## PbCdS$_{2}$ (P3m1, trigonal)
DFT-PBEsol results
atomic volume: 28.9 Å³ per atom

## ordered Si$_{0.625}$Ge$_{0.375}$ (P-43m, cubic), uniaxial strain ∥ [110]: -2.25%, transverse dimensions constant
DFT-PBEsol results
E(ε) − E(0): 5.880 meV/atom
σ (uniaxial, tension positive): -4.013 GPa

## Nb$_{4}$CS$_{3}$ (P3m1, trigonal)
PET-MAD-S 1.6 (machine-learned potential) results
atomic volume: 14.8 Å³ per atom

## cubic BaZrO3 (Pm-3m)
DFT-HSE06 results
calculated band-gap energy: 4.71 eV
expt.: band gap 5.0 eV (perovskite, powder, optical spectroscopy)

## Li$_{13}$Al$_{5}$ (P-3m1, trigonal)
DFT-r2SCAN results
mass density: 1.231 g/cc
mean nearest-neighbour distance: 2.711 Å
length of lattice vector a: 4.588 Å
lattice constant c: 16.66 Å
first-shell ⟨d⟩ at the Al site: 2.948 Å

## zinc indium selenide (ZnIn$_{2}$Se$_{4}$) (I-4, tetragonal)
DFT-PBEsol results
lowest zone-centre optic mode frequency (negative when imaginary): 64.89 cm-1

## lithium tantalate (LiTaO$_{3}$) (Cmcm, orthorhombic)
DFT-PBEsol results
largest Li–ligand distance in the first coordination shell: 2.038 Å

## GaAl2BP4 (Pmm2)
DFT-HSE06 results
calculated band-gap energy: 1.55 eV

## tetragonal BiOCl (P4/nmm), +1.5% uniaxial strain along [110]
MACE-MPA-0+D3(BJ) (machine-learned potential) results
atomic volume: 18.6 Å³ per atom
expt.: unstrained BiOCl (P4/nmm): volume 18.52 Å³/atom (diffraction)

## LiTi$_{2}$N$_{3}$ (Cmcm, orthorhombic)
PET-OMAD-S (machine-learned potential) results
modulus of rigidity (Hill average): 72.32 GPa
VRH-averaged elastic modulus E: 183.6 GPa
Poisson's ratio ν$_{H}$ in the Hill approximation: 0.269
longitudinal sound speed in the polycrystalline material: 7.914 km s⁻¹
shear sound speed (polycrystalline): 4.448 km s⁻¹
Debye temperature from elastic constants: 663.5 K

## ordered Ge$_{0.25}$Si$_{0.75}$ (R3m, rhombohedral), -1.5% equibiaxial strain in (0001)
Tersoff (force field) results
E(ε) − E(0): 6.158 meV/atom
avg. in-plane stress (+ = tension): -3.242 GPa

## rhodium(III) sulfide (Rh$_{2}$S$_{3}$) (R-3c, rhombohedral), at a pressure of 3 GPa
MACE-MPA-0 (machine-learned potential) results
lowest zone-centre optic mode frequency (negative when imaginary): 95.68 cm-1

## cubic silicon nitride
HSE03 results
calculated minimum direct band gap: 4.519 eV
expt.: band gap 4.8 eV (cubic spinel, powder, soft X-ray absorption and emission spectroscopy)

## InGaNAs (P3m1)
PET-MAD-S 1.6 (machine-learned potential) results
lowest zone-centre optic mode frequency (negative when imaginary): 64.60 cm-1

## SrHfSe$_{6}$, atomically thin sheet
DFT-r2SCAN results
DOS within ~0.2 eV of E$_{F}$: 0.301 states/eV per atom

## anatase-type ZrO2 (I41/amd)
DFT-PBEsol results
ε(0): 15.5
expt.: ZrO2 (phase not stated): static permittivity 25

## LiHgC$_{12}$ (P6/mmm, hexagonal)
MACE-MPA-0 (machine-learned potential) results
remark: doubtful: it relaxed to a cell whose proportions differ from the given one's by over 8%
formation energy from the elements: -0.10 eV/atom

## Ge$_{2}$Ga$_{2}$S$_{5}$ (P-3m1, trigonal)
rVV10 results
DOS within ~0.2 eV of E$_{F}$: 0.080 states/eV per atom

## Pd$_{2}$HgAg (C2/m, monoclinic), +2% equibiaxial strain in (010)
DFT-PBE results
largest Ag–ligand distance in the first coordination shell: 2.958 Å
relative change in the (010) interplanar spacing: -2.078 %

## L12 Ni$_{3}$Fe (Pm-3m, cubic), -1.2% equibiaxial strain in (001)
DFT-PBEsol results
mass density: 9.187 g/cc
mean nearest-neighbour distance: 2.436 Å
shortest center-to-vertex distance in the Fe coordination polyhedron: 2.436 Å
largest Fe–ligand distance in the first coordination shell: 2.467 Å
relative change in the (001) interplanar spacing: 1.328 %

## ordered Hf$_{0.25}$Zr$_{0.75}$C (Pm-3m, cubic), uniaxially strained by -1% along [111]
SevenNet-0 (machine-learned potential) results
atomic volume: 13.0 Å³ per atom

## K$_{4}$CoSi$_{2}$O$_{7}$ (P-1, triclinic)
PBE+U results
length of lattice vector a: 6.198 Å
cell length b: 6.874 Å
lattice constant c: 7.015 Å

## CoPtPdNi (Pm, monoclinic)
PET-OMat-S (machine-learned potential) results
lowest zone-centre optic mode frequency (negative when imaginary): 79.92 cm-1

## Ge$_{2}$Ga$_{2}$Te$_{5}$ (P-3m1, trigonal)
rVV10 results
formation energy from the elements: -0.12 eV/atom